Q: What does PET-OMAD-S (machine-learned potential) give for trigonal RbNaCO3 (P3m1, trigonal) (-1% strain applied along the [0001] axis)?
A: The volume is 15.7 Å³ per atom.

Task: estimate the vdW-DF-cx result for trigonal Ta2ReMoSe8 (P3m1, trigonal).
Answer: magnetic moment 0.03 μB per atom

Task: estimate the GGA-PBE result for CsCl-type MnZn.
Answer: volume 13.8 Å³ per atom
Measurements on it find a volume of 14.47 Å³/atom (diffraction).

Task: estimate the GGA-PBE result for AuCu3-type LaBi3.
Answer: volume 31.7 Å³ per atom